Simulation summary

* ClCs2O6Sc (space group Fm-3m): DFT (LDA) (remark: without LO-TO splitting) highest optical phonon frequency at Γ 445 cm-1
* Cd2PbS2Se (space group P1): hybrid DFT (HSE06) (remark: without LO-TO splitting) highest optical phonon frequency at Γ 276 cm-1
* BaPbTe2 (space group R-3m): DFT (r2SCAN) (remark: without LO-TO splitting) highest optical phonon frequency at Γ 104 cm-1
* alpha-platinum dioxide (space group P-3m1): rev-vdW-DF2 (remark: without LO-TO splitting) highest optical phonon frequency at Γ 554 cm-1 [expt.: highest zone-centre phonon = 560 cm⁻¹ (α, Eg, highest of Raman-active modes only, Raman scattering)]
* antifluorite lithium oxide, +1.5% [111] uniaxial strain: DFT-PBEsol (remark: without LO-TO splitting) highest optical phonon frequency at Γ 534 cm-1 [expt.: unstrained Li2O (antifluorite, Fm-3m): highest zone-centre phonon = 520 cm⁻¹ (powder, Raman spectroscopy)]
* half-Heusler ZrNiGe (space group F-43m), +1.5% biaxial strain in the (001) plane: DFT-PBEsol (remark: without LO-TO splitting) highest optical phonon frequency at Γ 248 cm-1
* CoFe3Ni2 (space group P4/mmm): DFT (r2SCAN) (remark: without LO-TO splitting) highest optical phonon frequency at Γ 316 cm-1
* Co3CuAl2 (space group P4mm), +3% biaxial strain in the (001) plane, other dimensions held: DFT (r2SCAN) (remark: without LO-TO splitting) highest optical phonon frequency at Γ 306 cm-1
* Mo3NbZr2 (space group R-3m): PET-OMAD-S (machine-learned potential) (remark: without LO-TO splitting) highest optical phonon frequency at Γ 309 cm-1
* MgAg2Al2 (space group C2/m), +3.6% biaxial strain in the (001) plane: DFT-PBEsol (remark: without LO-TO splitting) highest optical phonon frequency at Γ 298 cm-1
* BIn3N2P2 (space group P-4m2): hybrid DFT (HSE06) (remark: without LO-TO splitting) highest optical phonon frequency at Γ 665 cm-1
* Ga3Ir2 (space group P-3m1): DFT (r2SCAN) (remark: without LO-TO splitting) highest optical phonon frequency at Γ 242 cm-1